BaZrAsPO8 (Cm) ((001) in-plane biaxial strain of -1.6%) was studied in PET-OMAD-S+D3(BJ) (machine-learned potential), where its volume equals 14.6 Å³/atom.
CsKPdICl3 (Pm) was studied in DFT-PBEsol, where its volume equals 34.5 Å³/atom.
AlNbO4 (I-4m2) (-2% biaxial strain in the (001) plane) was studied in DFT (r2SCAN), where its volume equals 11.2 Å³/atom.
Ti3Mg5 (Pmmm) was studied in MACE-MPA-0 (machine-learned potential), where its volume equals 20.0 Å³/atom.
RbCl2 (C2/m) was studied in PET-OMAD-S (machine-learned potential), where its volume equals 34.4 Å³/atom.
Sc4SnC2Sb (P-6m2) was studied in DFT (r2SCAN), where its volume equals 18.1 Å³/atom.
Within rev-vdW-DF2, CdCN2 (cadmium cyanamide) (R-3m) is found to have a volume of 13.5 Å³/atom. In the lab, it shows a volume of 13.10 Å³/atom (diffraction).
Within PET-OMAD-S (machine-learned potential), Al5N4P (Imm2) is found to have a volume of 11.9 Å³/atom.
Within vdW-DF-cx, Pb2Mg2STe2Se (Amm2) is found to have a volume of 29.5 Å³/atom.
Sc8CuRuRh2 (I4/mmm) was studied in DFT-PBEsol, where its volume equals 19.2 Å³/atom.
ordered MgSe0.5S0.5 (P-4m2) (SL with (m, n) = (1, 1)) was studied in DFT (LDA), where its volume equals 23.5 Å³/atom.
Within rVV10, CaF2-type PtGa2 (-1% uniaxial deformation along [001]) is found to have a volume of 18.8 Å³/atom. Measurements on unstrained PtGa2 (Fm-3m) find a volume of 17.21 Å³/atom (diffraction).